formula & space group & theory & remark & result & observed \\
\hline
CaV$_{2}$O$_{6}$ (calcium metavanadate) & C2/m & G0W0 with spin-orbit coupling & - & calculated band gap E$_{g}$ 5.01 eV & - \\
PdPtTe$_{3}$ & R$\bar{3}$m & optB86b-vdW & - & magnetic moment 0.00 μB/atom & - \\
Be4Al3B4 & I4/mmm & r2SCAN meta-GGA & - & mass density 2.76 g/cm3; energy above the convex hull of competing phases 100 meV/atom; crystal binding energy relative to isolated atoms 4.60 eV per atom; density of states at the Fermi level 0.14 per eV per atom & - \\
Ho$_{2}$ZnTiO$_{6}$ & P2$_{1}$/m & GGA-PBEsol & - & static dielectric constant κ 37.7 & - \\
AgCuS (copper silver sulfide) & Cmme & r2SCAN meta-GGA & - & effective hole mass m$_{h}$* along the direction of largest mass 0.964 m_0; energy separation to the next band at the valence band maximum 0.02 eV; averaged effective mass of the heavier carrier type (electron or hole) 0.63 m_0 & - \\
Be$_{5}$Zn & F$\bar{4}$3m & r2SCAN meta-GGA & - & mass density 3.40 g/cm3; crystal binding energy relative to isolated atoms 3.35 eV per atom; density of states at the Fermi level 0.102 per eV per atom & - \\
NaGe3P3 & Pmc21 & r²SCAN+rVV10 & - & static dielectric constant κ 10.8 & - \\
ordered PtHg$_{0.5}$Zn$_{0.5}$ & P4/mmm & GGA-PBE & - & magnetic moment 0.00 μB/atom & - \\
BiCl$_{3}$ (bismuth(III) chloride) & Pnma & r²SCAN+D4 & - & mass density 4.33 g/cm3 & BiCl3 (Pna21): density 4.75 g/cm³ (given as specific gravity) \\
Lu5Pb3 & P63/mcm & r²SCAN+rVV10 & - & degree of current spin polarization (negative when minority-spin dominated) 0.0 %; r.m.s. velocity on the Fermi surface 2.51 10⁵ m/s; smallest principal value of the plasma frequency tensor 1.55 eV; resistivity–mean free path product 45.1 10⁻¹⁶ Ω m²; minimum ρλ over the transport axes 31.0 10⁻¹⁶ Ω m²; resistivity times electron mean free path along the axis where the product is largest 58.4 10⁻¹⁶ Ω m² & - \\
InBr & Cmcm & HSE06+D3 & - & calculated band gap E$_{g}$ 1.23 eV & band gap 2.13 eV (single crystal, 2 K, wavelength-modulated absorption) \\
Lu$_{2}$In$_{3}$Sn$_{3}$ & R$\bar{3}$m & r²SCAN+rVV10 & - & atomic volume 24.1 Å^3/atom & - \\
CaNi2Si2 & I4/mmm & r2SCAN meta-GGA & - & minimum over directions of the r2SCAN phonon-limited resistivity ρ at 300 K 12.32 μΩ cm; resistivity anisotropy ρ$_{max}$/ρ$_{min}$ (r2SCAN) 1.1; Ziman resistivity ρ$_{e}$-ph at T = 77 K (r²SCAN) 1.73 μΩ cm; phonon-limited (1/ρ)(dρ/dT) at T = 300 K from r2SCAN 0.382 % per K; Drude momentum relaxation time at T = 300 K calculated with r²SCAN 12.3 fs; unscreened plasma frequency ω$_{p}$ from the r²SCAN functional 5.51 eV & - \\
LiPdIn$_{4}$ & Pmma & r2SCAN meta-GGA & - & magnetic moment 0.00 μB/atom & - \\
Li$_{4}$PtH$_{6}$ & C2/m & r2SCAN meta-GGA & - & E$_{form}$ -0.41 eV per atom & - \\
KAuBr$_{2}$ & I4/mcm & r²SCAN+rVV10 with independent particles and HSE06's gap, where absorption reaches 1 per μm & by direct transitions alone, 0.59 eV above the indirect gap & E(α = 1 μm⁻¹) 4.05 eV & - \\